Computed values

r2SCAN+rVV10 predicts that In$_4$PbBi$_3$ [I4/mcm] has an atomic volume of 29.1 Å³ per atom. r2SCAN+U predicts that Al$_3$TiO$_6$ [P1] has an atomic volume of 9.1 Å³ per atom. r2SCAN+rVV10 gives BaZrSe3 [Pnma] an atomic volume of 27.4 Å³ per atom. r2SCAN+rVV10 predicts that La$_4$Au$_2$Bi [I$\bar{4}$2d] has an atomic volume of 31.0 Å³ per atom. DFT (r2SCAN) predicts that TaS$_2$Cl$_2$ [Fddd] has an atomic volume of 21.8 Å³ per atom. r2SCAN+rVV10 predicts that TlHoTe$_2$ [R$\bar{3}$m] has an atomic volume of 33.6 Å³ per atom. DFT (r2SCAN) predicts that CeZr3C2N2 [P63mc] has an atomic volume of 13.5 Å³ per atom. DFT (r2SCAN) gives WIr$_8$Pb [I4/mmm] an atomic volume of 16.5 Å³ per atom. r2SCAN+U gives Ba2NiPtO6 [P-3] an atomic volume of 14.4 Å³ per atom. r2SCAN+rVV10 gives Al$_2$GeS$_4$ [P$\bar{3}$m1] an atomic volume of 21.2 Å³ per atom. DFT (r2SCAN) predicts that MnCo5Pt4 [C2] has an atomic volume of 13.2 Å³ per atom. DFT (PBEsol) predicts that YCoGa [Pnma] has an atomic volume of 17.1 Å³ per atom. DFT (r2SCAN) gives Sc$_3$Co$_4$Al [I4/mmm] an atomic volume of 14.4 Å³ per atom. DFT (r2SCAN) gives Sr$_2$PdAu [Amm2] an atomic volume of 28.4 Å³ per atom. r2SCAN+rVV10 predicts that Ca$_5$YWO$_5$NF$_6$ [P1] has an atomic volume of 13.7 Å³ per atom. DFT (r2SCAN) gives Ti$_6$ReOs$_4$Bi [P4/nmm] an atomic volume of 17.2 Å³ per atom. DFT (r2SCAN) gives CaMg$_{34}$B$_{70}$ [P6/m] an atomic volume of 9.6 Å³ per atom. r2SCANh predicts that Ag32O15N16TeS8 [P1] has an atomic volume of 15.3 Å³ per atom. r2SCAN+rVV10 predicts that trigonal MgTm2CS2 [P-3m1] has an atomic volume of 17.6 Å³ per atom. DFT (r2SCAN) gives Pb$_2$MgZn$_7$Sn$_2$O$_8$ [Cm] an atomic volume of 16.0 Å³ per atom. DFT (r2SCAN) gives Dy5Co(BO3)6 [P-3] an atomic volume of 11.1 Å³ per atom. revTPSS predicts that La$_2$Ir [R$\bar{3}$m] has an atomic volume of 30.6 Å³ per atom. DFT (r2SCAN) predicts that Zn2GaVN4 [Pbca] has an atomic volume of 11.6 Å³ per atom. DFT (PBEsol) predicts that CaZnGe [P6$_3$/mmc] has an atomic volume of 21.0 Å³ per atom. DFT (r2SCAN) predicts that NaIrTl$_2$H$_6$ [Fm$\bar{3}$m] has an atomic volume of 13.3 Å³ per atom. DFT (r2SCAN) gives ScRu4Ga4 [I4mm] an atomic volume of 14.3 Å³ per atom. DFT (r2SCAN) predicts that Sr$_3$RuO$_6$ [P2$_1$/c] has an atomic volume of 14.6 Å³ per atom. DFT (r2SCAN) predicts that BaC$_2$ [P3$_1$21] has an atomic volume of 23.3 Å³ per atom. DFT (r2SCAN) gives half-Heusler MnNiSb [F$\bar{4}$3m] an atomic volume of 17.0 Å³ per atom. When it is measured, the volume is 17.29 Å³/atom (diffraction). DFT (r2SCAN) gives Ta4Pt2C3 [P-3m1] an atomic volume of 13.1 Å³ per atom. DFT (r2SCAN) predicts that NaBaBi [P-62m] has an atomic volume of 37.2 Å³ per atom. When it is measured, the volume is 36.16 Å³/atom (diffraction). r2SCAN+rVV10 gives Ba$_2$AgSbTe [P6$_3$/mmc] an atomic volume of 35.8 Å³ per atom.